DFT results

defect stannite ZnIn2Se4 [I-42m] | PBE | calculated smallest valence-to-conduction band gap at the same k-point: 0.914 eV [experiment: ZnIn2Se4 (I-42m): band gap = 1.82 eV (film, 293 K, optical absorption)]